Computed values

Bi2S2Te (R3m) by r2SCAN+D4 => volume 29.0 Å³ per atom
SrRhH7 (C2) by DFT (LDA) => volume 8.8 Å³ per atom
Mn2O6ScW (P1) by r2SCAN+U => volume 11.5 Å³ per atom
As2U (Pnma) by DFT-r2SCAN => volume 22.2 Å³ per atom [experiment: As2U (P4/nmm): volume = 21.15 Å³/atom (diffraction)]
P2Pd (Pnma) by DFT-r2SCAN => volume 17.0 Å³ per atom
pyrite-type SiO2 (Pa-3) by DFT-r2SCAN => volume 7.3 Å³ per atom [experiment: SiO2 (P3121): volume = 12.56 Å³/atom (diffraction)]
Zn2(OH)4·5H2O (P1) by r2SCAN+rVV10 => volume 8.0 Å³ per atom
La3Ru8B6 (Fmmm) by DFT-r2SCAN => volume 14.0 Å³ per atom